Computed values

We ran rev-vdW-DF2 on CoNiBr4 in C2/m and found that its average spacing between adjacent layers is 6.081 Å.
When neutral interstitial Mg (Mg_i) in B4 magnesium oxide (Mg-rich environment, 36 atoms per supercell) is calculated with SevenNet-0 (machine-learned potential), the energy of formation is 2.73 eV.
We ran MS2 on a NaAuTe(11-20) slab in P63/mmc (4.7-Å-thick slab) (remark: doubtful: it includes the strain energy of another functional's geometry) and found that its surface energy γ is 0.29 J m-2.
We ran PBE+D3(BJ) on ordered Cd0.75Hg0.25Se0.5S0.5 in Pm (remark: doubtful: it includes the strain energy of another functional's geometry) and found that its ΔEf is -0.49 eV atom⁻¹.
When a neutral P-on-Ga antisite defect (P_Ga) (next to 3 As and 1 P) in ordered Ga0.4Al0.6P0.6As0.4 in Cm (supercell size: 30 atoms, reference: pure elements) is calculated with GGA-PBE, the energy of formation is 2.46 eV.
Experimentally, AlN (P63mc) has an electron affinity of 1.9 eV. We ran r²SCAN on a (110)-oriented surface of AlN (aluminum nitride) in F-43m (7.7-Å-thick slab) and found that its electron affinity χ is 2.79 eV.
When the (101) surface of CuO in P42/mmc (10.1 Å film) is calculated with PBE+D3(BJ) (remark: doubtful: it includes the strain energy of another functional's geometry), the surface energy γ is 0.96 J m-2.
Experiment gives MgCuP (Pnma) a = 6.538, b = 3.839, c = 7.175 Å (powder XRD, on the paper's own axes). We ran r²SCAN on MgCuP in Pnma and found that its a is 6.487 Å, its unit cell dimension b is 3.819 Å and its c-axis length is 7.086 Å.
We ran BLYP on a S-on-Se substitution (S_Se) in cubic palladium diselenide (site fraction 1/16) and found that its DOS near EF (about ±0.4 eV) is 0.566 states/eV per atom.
When a Li2PbGeS4(100) slab in I-42m (6.5-Å-thick slab) is calculated with HSE06@PBE, the E_vac − E_VBM is 6.89 eV.
Experimentally, NbSi2 (P6222) has a work function of 4.34 eV. We ran LDA on the (0001) surface of C40 NbSi2 in P6422 (8.8 Å film) and found that its work function Φ is 4.25 eV.
We ran GGA-PBE on a TaW2CN2(010) slab in Amm2 (8.8-Å-thick slab) and found that its mean nearest-neighbour (NN) spacing is 2.136 Å, its distance between the top and bottom atomic planes of the slab is 7.094 Å and its shortest nearest-neighbor distance is 2.043 Å.
We ran GGA-PBE on a Pb-on-Li substitution (Pb_Li) (next to 8 Li) in beta-lithium antimonide (4.17% Pb-doped) and found that its a is 6.653 Å, its average of the 8 shortest interatomic distances from the doping site is 2.919 Å and its relative change in mean atomic volume is 4.492 %.
When a TiMoFe2(110) slab in P4/mmm (4.2-Å-thick slab) is calculated with GGA-PBE, the surface energy γ is 2.24 J m-2.
When C substituting for N in ZrN in P63/mmc (under +0.8% of biaxial strain in the (0001) plane, 1 in 18) is calculated with GGA-PBEsol, the substitution energy is 2.19 eV.
When an ordered Ba0.2Sr0.8(10-11) slab in R-3m (10.9-Å-thick slab) is calculated with GGA-PBEsol, the surface energy γ is 0.44 J m-2.
We ran GGA-PBE on the (11-20) surface of KLuS2 in R-3m (4.0 Å film) and found that its electron affinity χ is 2.44 eV.
We ran GGA-PBEsol on a neutral vacant O site (Va_O) (5-fold site) in SrRuO3 (SRO) in Cmcm (30 atoms per supercell) and found that its largest atomic shift in the host crystal is 0.122 Å.
When the (11-20) surface of InGa2Al2As5 in R3m (8.2 Å film) is calculated with GGA-PBEsol, the theoretical energy gap is 1.08 eV.
We ran revPBE on a neutral vacant Li site (Va_Li) (13-fold site) in Li2Si in R-3m (Si-rich environment, 24 atoms per supercell) (remark: doubtful: it includes the strain energy of another functional's geometry) and found that its energy of formation is 0.76 eV.
Experimentally, KF (Fm-3m) has an ionisation energy of 10.44 eV (photoelectric threshold). When the (001) surface of KF in Fm-3m (5.3 Å film) is calculated with r²SCAN, the E_vac − E_VBM is 6.31 eV.
When Ni2AuInBi in P3m1 is calculated with GGA-PBEsol, the theoretical energy gap is 0.00 eV.
When In2GaAl3P6 in Cm is calculated with GGA-PBE, the Ga–neighbour distance averaged over the 4 closest atoms is 2.380 Å and the In–neighbour distance averaged over the 4 closest atoms is 2.542 Å.
Measurements on ScN (Fm-3m) find a bulk modulus of 221 GPa (powder, synchrotron XRD in a diamond anvil cell to 53.9 GPa). When rocksalt scandium nitride in Fm-3m is calculated with vdW-DF2, the bulk elastic modulus is 176 GPa.